Simulation summary

compound & space group & system & theory & theoretical direct band gap [eV] & measured \\
\hline
ordered MoS$_{0.5}$Se$_{1.5}$ & P3m1, trigonal & +2% biaxial strain in the (0001) plane & HSE06@PBE & 1.467 & - \\
Al$_4$P$_2$AsSb & Pmm2, orthorhombic & - & DFT-PBEsol & 0.888 & - \\
molybdenum disulfide (MoS$_2$) & - & two-dimensional (2D) nanosheet, -1.2% biaxial strain in its plane & non-SCC DFTB+LJ (tight binding) & 1.792 & - \\
boron nitride (BN) & P$\bar{6}$m2, hexagonal & - & B3LYP & 6.205 & BN (hexagonal layered, P63/mmc): smallest direct gap 6.36 eV (film, 300 K, photocurrent excitation spectroscopy) \\
B$_2$AsSb & R3m, rhombohedral & +2% uniaxial strain along [0001] & WC & 1.496 & - \\
Ba2ZrHfO6 & P4/mmm & - & AM05 & 3.401 & - \\
wurtzite AlN & P63mc & +1% biaxial strain in the (0001) plane & DFT-PBEsol & 3.907 & unstrained AlN (2H, P63mc): band gap 6.2 eV (300 K) \\
PbZnO$_2$ & P4mm, tetragonal & +2.4% uniaxial strain along [110] & rev-vdW-DF2 & 1.854 & - \\